spinel LiTi2O4 [Fd-3m], Cl substituting for O, 12.5% Cl / r2SCAN / unit-cell parameter a 8.588 Å / average bond length at the dopant site (4 nearest neighbors) 2.424 Å / volume change per atom 7.434 %
Ga4AlP5 [R3m] / AM05 / reciprocal of the direction-averaged inverse hole effective mass 0.230 m_e
δ-Pd$_{2}$Al$_{3}$, (0001) surface, film 10.4 angstroms in thickness / SevenNet-0 (machine-learned potential) / surface energy γ 1.2 J m-2
pyrite-type tin dioxide, (001) surface, film 10.2 angstroms in thickness / PBE+D3 / electron affinity χ 7.1 eV [experiment: SnO2 (P42/mnm): electron affinity 4.8 eV]
MoSSe [P$\bar{3}$m1], 2D sheet, 3L / HSE06@PBE (remark: doubtful) / electron affinity χ 4.2 eV
Ge (germanium) [Cmcm], (001) surface, slab thickness 13.2 Å, H-passivated / PBEsol / ionization potential 4.2 eV
Ga$_{2}$BAl$_{3}$As$_{6}$ [P31m] / mBJ / CBM effective mass 0.14 m_e
cubic perovskite cesium cadmium fluoride, neutral Cu interstitial, 40-site supercell / r2SCAN (remark: doubtful) / calculated largest spacing between adjacent energy levels near the Fermi level 0.990 eV
ordered Mg$_{0.2}$Zn$_{0.8}$Te [Cm], neutral vacant Zn site (site 1 of 4), 30-atom supercell, referenced to the pure elements / LDA (remark: doubtful: it includes the strain energy of another functional's geometry) / defect formation energy 2.4 eV
Sc$_{5}$InN$_{6}$ [Cmmm], neutral vacant N site (site 1 of 4), 24-atom supercell, referenced to the pure elements / PBEsol (remark: doubtful) / defect formation energy 2.0 eV
Y2Se3 [R-3m], sheet, 3 layers / LDA / calculated energy gap 1.6 eV
HfZr2N3 [P-3m1], Na substituting for Hf, 12.5% Na / PBE / unit-cell parameter a 3.235 Å / lattice constant c 15.88 Å / average bond length at the dopant site (6 nearest neighbors) 2.353 Å / volume change per atom 0.086 %
ordered LiTa$_{0.5}$Nb$_{0.5}$O$_{3}$ [R3], neutral Nb-on-Ta antisite, 40-atom supercell, referenced to the pure elements / PET-OMat-S (machine-learned potential) / defect formation energy 1.1 eV
MgZn$_{2}$O$_{3}$ [R3], substitutional In on the Zn site (site 2 of 2), substituted fraction x = 1/8 / MS2 (remark: doubtful: it includes the strain energy of another functional's geometry) / energy of substitution 1.0 eV
PtNiGeSi [P2$_{1}$/m] / MACE-MPA-0 (machine-learned potential) / bulk modulus B$_{0}$ 146 GPa
Re$_{3}$Co [P6$_{3}$/mmc], (10$\bar{1}$0) surface, film 13.8 angstroms in thickness / PBEsol / work function Φ 4.8 eV
Al$_{6}$P$_{5}$As [Pmm2], neutral H interstitial, 24-site supercell / HSE06 (remark: doubtful) / net magnetic moment of the simulation cell (spin only) 0.000 Bohr magnetons / maximum atom-resolved spin moment 0.000 Bohr magnetons
SnGe$_{2}$Te$_{3}$ [Cm], neutral vacant Ge site (site 1 of 2), 24-atom supercell, referenced to the pure elements / PET-MAD-S 1.6 (machine-learned potential) / defect formation energy -0.1 eV
Th2Al, (101) film, about 11 Å thick, with La for the outermost Th / PBEsol / density of states N(E) averaged over approximately E$_{F}$ ± 0.2 eV 1.245 states/eV per atom
Cu$_{2}$SeBr [R3m], (11$\bar{2}$0) surface, film 3.9 angstroms in thickness / PBE+D3 / density of states N(E) averaged over approximately E$_{F}$ ± 0.2 eV 1.013 states/eV per atom
HfSnS4 [P2/m] / r²SCAN+D3(BJ) / volume 23 Å^3/atom
rutile vanadium dioxide, (001) surface, film 4.3 angstroms in thickness / PBE / work function Φ 4.9 eV [experiment: VO2 (P21/c): work function 4.81 eV]
ordered GaIn$_{0.5}$Al$_{0.5}$O$_{3}$ [Cm] / PBE / volume 12 Å^3/atom
Mn$_{2}$ZnTe$_{3}$ [P$\bar{3}$m1], neutral Mn-on-Te antisite (next to 3 Mn and 3 Zn), 24-atom supercell, referenced to the pure elements / PBE (remark: doubtful: it includes the strain energy of another functional's geometry) / defect formation energy 1.9 eV
CdZrN$_{2}$ [R$\bar{3}$m], (10$\bar{1}$0) surface, film 5.7 angstroms in thickness / PBE (remark: doubtful: it includes the strain energy of another functional's geometry) / surface energy γ 1.8 J m-2
Hf2TeSe3 [P-3m1] / PBE+D3(BJ) / formation enthalpy -1.2 eV/atom
Cu$_{2}$O (copper(I) oxide) [Pn$\bar{3}$m], (111) surface, film 10.0 angstroms in thickness / vdW-DF-C09 (remark: doubtful: it includes the strain energy of another functional's geometry) / surface energy γ 1.2 J m-2
clausthalite (lead selenide), (110) surface, film 13.1 angstroms in thickness / HSE06@PBE / calculated energy gap 1.1 eV [experiment: bulk PbSe (Fm-3m): band gap 0.27 eV (powder, diffuse reflectance)]
ordered Sb$_{2}$Se$_{1.5}$Te$_{1.5}$ [Cm] / r²SCAN+D3(BJ) / volume 30 Å^3/atom
AgCuAl$_{3}$ [P3m1], (11$\bar{2}$0) surface, film 8.4 angstroms in thickness / SCAN (remark: doubtful: it includes the strain energy of another functional's geometry) / surface energy γ 1.0 J m-2
Si$_{2}$CGe [I$\bar{4}$2d] / r²SCAN+D3(BJ) / volume 15 Å^3/atom
Sr$_{4}$H$_{7}$F [P$\bar{4}$3m] / r2SCAN / reciprocal of the direction-averaged inverse hole effective mass 0.477 m_e / G$_{H}$ 27.92 GPa / isotropic Young's modulus in the Voigt–Reuss–Hill (VRH) scheme 68.32 GPa / maximum phonon frequency at Γ (simulation cell) 1022 cm⁻¹ / ΔE$_{mix}$ vs. Fm$\bar{3}$m SrF$_{2}$ and Fm$\bar{3}$m SrH$_{2}$ -0.078 meV atom⁻¹ / Poisson's ratio (Voigt–Reuss–Hill average) 0.223